According to HSE06, PbO in P4/nmm has a magnetic moment of 0.00 Bohr magnetons per atom.
According to r2SCAN, ScOCl in R-3m has a Raman scattering efficiency of the strongest peak in the 120–400 cm⁻¹ range of 283.3 10⁻⁹ per cm and steradian, a total Raman efficiency S_tot in the 120–400 cm⁻¹ window without LO lines of 479.3 10⁻⁹ per cm and steradian and an area of the dominant Raman band in the 120–400 cm⁻¹ window normalised to the whole-spectrum area of 43 %.
According to r2SCAN+rVV10, Th2HgTe in Fm-3m has a theoretical band gap of 0.00 eV.
According to r2SCAN, LiMgF3 in Pnma has a ρ of 2.99 g/cc, a formation energy with respect to competing phases of 36 meV/atom and a crystal binding energy relative to isolated atoms of 4.72 eV atom⁻¹.
At the HSE06 level, barium hydride in P4/nmm, no. 129 shows a theoretical band gap of 3.53 eV.
At the Boltzmann equation in PET-MAD, on a structure that the potential relaxed and DFT didn't level, Lu2Zn3P4 in P63/mmc (temperature: 300) shows an isotropic average of the lattice thermal conductivity κl at 300 K from MLP-based BTE calculations of 7.28 W/mK, a largest eigenvalue of the κl tensor at 300 K (MLIP + BTE) of 9.41 W/mK, a smallest eigenvalue of κ_lat (ML potential, phonon BTE, T = 300 K) of 3.04 W/mK, a highest-to-lowest directional ratio of lattice thermal conductivity κl at 300 K obtained by solving the BTE with a machine learning potential (MLP) of 3.10, an average isotopically pure lattice thermal conductivity at 300 K (BTE, machine-learning potential) of 7.59 W/mK and a MLIP-BTE average phonon linewidth normalized by frequency at 300 K of 1.6 %.
According to r2SCAN, ClLi4P in I41/amd, no. 141 has a ρ of 1.52 g/cc and a crystal binding energy relative to isolated atoms of 2.99 eV atom⁻¹.
According to phonons alone in r2SCAN, at 300 K, AsHf2SiTe2 in P-4m2, no. 115 has a mean free path of conduction electrons at 300 K with the r2SCAN meta-GGA of 16.1 nm.
According to PBEsol, BaPPt in P-6m2, no. 187 has a square-wire resistivity ρ (w = 8 nm, T = 300 K) of 41.4 micro-ohm cm.
According to PBEsol, at 300 K with vibrations, B2MoTa2 in P4/mbm, no. 127 has a mean atomic volume at T = 300 K from the PBEsol functional with lattice vibrations of 12.03 A^3/atom.
According to anisotropic Eliashberg theory in PBEsol, La3Y2C in P63/mmc has a critical temperature within the anisotropic Migdal–Eliashberg formalism of 4.0 K.
At the phonons alone in PBEsol, at 300 K level, Ca2N2NiRh in Pmmm, no. 47 shows an electron mean free path λ (300 K) of 20.0 nm.
According to r2SCAN, P2PaSm in R-3m, no. 166 (remark: 4f moments left out) has a magnetic moment of 0.00 Bohr magnetons per atom.
In experiments on InCl (P213), the volume is 29.56 Å³/atom (diffraction). According to r2SCAN+rVV10, InCl in Cmcm has an atomic volume of 28.1 A^3/atom.
According to HSE06, CuGa5O12Ti2 in Pbam, no. 55 has a theoretical band gap of 2.14 eV.
According to r2SCAN, AsH2LaNi in P-6m2, no. 187 has a magnetic moment of 0.00 Bohr magnetons per atom.
At the PBEsol level, Cu3S8 in R-3, no. 148 (wavelength: 633, thickness: 200) shows a b* of -22, a CIELAB chroma of 26, an α_sol (flat surface) of 52 %, a visible light transmission (VLT) at 200 nm film thickness of 4 %, a photon-energy span of the hyperbolic band of 0.00 eV and a reflectance difference between polarizations at 633 nm of 3 points.
At the r2SCAN+rVV10 level, potassium hexachloroplumbate in P-3, no. 147 shows a theoretical band gap of 1.56 eV.
According to PBEsol, for the best-conducting or the mean polarisation, LiSrTl in P63/mmc, no. 194 (wavelength: 300, thickness: 10) has an Epl of the lowest plasmon mode (best-conducting or average polarization) of 4.61 eV.
At the r2SCAN+D4 level, ClPSi in Pmn21, no. 31 shows a ΔHf of -0.68 eV atom⁻¹.
Measurements on Cs2SeO4 (Pnma) find a volume of 21.58 Å³/atom (diffraction). According to r2SCAN+rVV10, β-K2SO4-type cesium selenate has an atomic volume of 21.1 A^3/atom.
According to r2SCAN, LiCu2S2 in I-42d has a ΔHf of -0.62 eV atom⁻¹.
At the r2SCAN level, Mg4Pd3Rh in Im-3m, no. 229 shows a magnetic moment of 0.00 Bohr magnetons per atom.
At the HSE06 level, LiO6Sr3Ta in R-3c, no. 167 shows a ΔHf of -2.90 eV atom⁻¹.
At the PBE level, BCuSc3 in R-3c, no. 167 shows a ΔHf of -0.11 eV atom⁻¹.
At the r2SCAN+rVV10 level, Zn(IO3)2 in P3 shows a ΔHf of -0.67 eV atom⁻¹.
According to r2SCAN+rVV10, CaAgBr3 in R-3c has a magnetic moment of 0.00 Bohr magnetons per atom.
At the HSE06 level, C2N4Th in P4/mmm, no. 123 shows a theoretical direct band gap of 1.80 eV.
According to r2SCAN, F4K3Na in R-3m, no. 166 has an atomic volume of 17.0 A^3/atom.
At the r2SCAN level, BaRhH3 in Pm-3m shows a ΔHf of -0.52 eV atom⁻¹.
According to r2SCAN, GeTe4Zr in Cmc21, no. 36 has an electron effective mass m* of 0.36 m_0.
When Cu2S2Tl (I4/mmm) is measured, the volume is 19.09 Å³/atom (diffraction). At the r2SCAN level, Cu2S2Tl in I4/mmm, no. 139 shows an atomic volume of 19.2 A^3/atom.